DFT results

According to HSE03+SOC, Mo4RhPt3 (space group Amm2, No. 38) has a volume of 15 Å³ per atom.
At the WC level, ordered CaS0.75Se0.25 (space group P4/mmm, No. 123) shows a volume of 23 Å³ per atom.
At the r2SCAN+D4 level, BaHOI (space group P63mc, No. 186) (P = 1.5 GPa) shows a volume of 25 Å³ per atom.
At the hybrid DFT (HSE06) level, ZrGeO4 (space group C2/m) shows a volume of 13 Å³ per atom. Experimentally, ZrGeO4 (I41/a) has a volume of 10.41 Å³/atom (diffraction).
According to r2SCAN0, Pb3ZnSTe3 (space group R3m, No. 160) (remark: doubtful: this method may have relaxed the cell to another structure than the given one) has a volume of 31 Å³ per atom.
At the BEEF-vdW level, SbF3 (space group Ama2, No. 40) shows a volume of 18 Å³ per atom. In the lab, it shows a volume of 16.76 Å³/atom (diffraction).
At the WC level, ordered Rb0.5Li0.5Br (space group Immm, No. 71) (P = 1.5 GPa) shows a volume of 29 Å³ per atom. Experimentally, Rb0.5Li0.5Br (Cmcm) at ambient pressure has a volume of 31.56 Å³/atom (diffraction).
At the r2SCAN+D4 level, T′-phase La2CuO4 ((110) plane strained biaxially by +1%) shows a volume of 14 Å³ per atom. In experiments on unstrained La2CuO4 (Cmce), the volume is 13.63 Å³/atom (diffraction).